{"compound": "MgZn2O3", "space_group": "P3m1", "method": "HSE06@PBE", "calculated minimum direct band gap [eV]": 2.970, "lab value": "MgZn2O3 (alloy, P63mc): band gap 3.99 eV (film, optical transmission)"}
{"compound": "tetragonal scandium niobate", "space_group": "#115", "method": "HSE06", "calculated minimum direct band gap [eV]": 3.592, "lab value": "ScNbO4 (monoclinic wolframite-type, P2/c): band gap 4.8 eV (powder, UV-vis diffuse reflectance)"}
{"compound": "C", "space_group": "Fd-3m", "system": "at 1.5 GPa", "method": "LDA", "incompressibility [GPa]": 475, "lab value": "C (diamond, Fd-3m) at ambient pressure: bulk modulus 435 GPa"}
{"compound": "hexagonal GePd₄Si", "space_group": "#187", "method": "PBEsol", "crystal density [g/cm3]": 10.23, "mean nearest-neighbour (NN) spacing [Å]": 2.536, "a-axis lattice constant [Å]": 4.207, "c-axis lattice parameter [Å]": 5.575, "mean radius of the first coordination shell around the palladium site [Å]": 2.733}
{"compound": "L12 Fe₃Pt", "space_group": "#221", "system": "+1.2% biaxial strain in the (001) plane", "method": "PBE", "net spin moment [Bohr magnetons per atom]": 2.08, "lab value": "unstrained Fe3Pt (Cu3Au type, Pm-3m): saturation moment per atom 2.24 μB (0 K, ordered state)"}
{"compound": "rhombohedral In₂N₅Sc₂Y", "space_group": "#166", "system": "+0.8% biaxial strain in the (0001) plane", "method": "PBEsol", "directional harmonic mean hole mass ⟨1/mh*⟩⁻¹ [m0]": 0.414, "energy relative to the unstrained structure [meV atom⁻¹]": 1.894, "mean biaxial stress (tension positive) [GPa]": 3.245}
{"compound": "rhombohedral NbW", "space_group": "#166", "method": "PBEsol", "cell volume per atom [A^3/atom]": 17.0}
{"compound": "MnZnSe2", "space_group": "R3m", "method": "PBE", "remark": "not the ground state", "a-axis lattice constant [Å]": 4.116, "c-axis lattice parameter [Å]": 20.18, "crystal density [g/cm3]": 4.683, "mean nearest-neighbour (NN) spacing [Å]": 2.503, "lab value": "Zn0.5Mn0.5Se (alloy, wurtzite, P63mc): density 4.7869 g/cm³ (X-ray density, X-ray diffraction)"}
{"compound": "tetragonal GeO₄Si", "space_group": "#109", "system": "+1% uniaxial strain along [110], other dimensions held", "method": "MACE-MPA-0 (machine-learned potential)", "energy relative to the unstrained structure [meV atom⁻¹]": 0.910, "uniaxial stress (+ tensile, − compressive) [GPa]": 3.254}
{"compound": "PdTe2", "system": "sheet, -2% biaxial strain in its plane", "method": "r2SCAN", "valence band maximum below the vacuum level [eV]": 5.25}
{"compound": "monoclinic Ni₃Sn₄", "space_group": "#12", "system": "-3% biaxial strain in the (100) plane", "method": "LDA", "cell volume per atom [A^3/atom]": 16.6, "lab value": "unstrained Ni3Sn4 (C2/m): volume 17.86 Å³/atom (diffraction)"}
{"compound": "Hf4Al3C6", "space_group": "P63/mmc", "method": "r2SCAN", "DOS near EF (about ±0.4 eV) [states/eV per atom]": 0.076}
{"compound": "In3Ga3S2Se4", "space_group": "Cm", "system": "-3% uniaxial strain along [100], other dimensions held", "method": "LDA", "electron effective mass m* [m0]": 0.08}
{"compound": "rhombohedral Ge₅N₈Sn", "space_group": "#166", "system": "+1% uniaxial strain along [1-100]", "method": "PBEsol", "electron effective mass m* [m0]": 0.14}
{"compound": "tetragonal O₆PbSrZr₂", "space_group": "#123", "method": "r2SCAN", "remark": "doubtful", "electron effective mass m* [m0]": 0.83}
{"compound": "orthorhombic MoS₅Ti", "space_group": "#31", "method": "PET-MAD-S 1.6 (machine-learned potential)", "remark": "doubtful: it relaxed to a cell whose proportions differ from the given one's by over 8%", "incompressibility [GPa]": 26}